Zn6TiO8 (Fm-3m, cubic) / DSH / calculated smallest direct gap: 4.355 eV
Sn6SiO8 (F-43m, cubic) / PBEsol+SOC / calculated smallest direct gap: 1.715 eV
Al2BAs3 (I-4m2, tetragonal) / HSE06 / calculated smallest direct gap: 1.640 eV
F (I4/m, tetragonal) / LDA / calculated smallest direct gap: 2.812 eV
FeSi-type RuSi (P213), -1% biaxial strain in the (111) plane / PBE0 / calculated smallest direct gap: 1.465 eV [observed: unstrained RuSi (P213): band gap = 0.31 eV (activated resistivity)]
Ag2BiGaSe4 (I-4, tetragonal), on the lattice of Ag2InGaSe4 / HSE06 / calculated smallest direct gap: 2.091 eV
BaMg2As2 (I4/mmm, tetragonal) / vdW-DF2 / calculated smallest direct gap: 1.153 eV
ZnN6 (C2, monoclinic), +3% uniaxial strain along [100], other dimensions held / HSE06 / calculated smallest direct gap: 5.033 eV
SrMg2Bi2 (I4/mmm, tetragonal), -1% biaxial strain in the (001) plane / mBJ / calculated smallest direct gap: 0.770 eV
Rb4Li2BiSb (Amm2, orthorhombic), +3% uniaxial strain along [001] / HSE12 / calculated smallest direct gap: 1.372 eV / E(ε) − E(0): 1.794 meV per atom / uniaxial tensile stress (negative in compression): 0.470 GPa
MgB2GeN4 (I-42m, tetragonal) / B3LYP / calculated smallest direct gap: 5.095 eV
In2Ga2AlP5 (I-4m2, tetragonal) / HSE06 / calculated smallest direct gap: 2.207 eV / hole effective mass (harmonic mean over directions): 0.249 m_0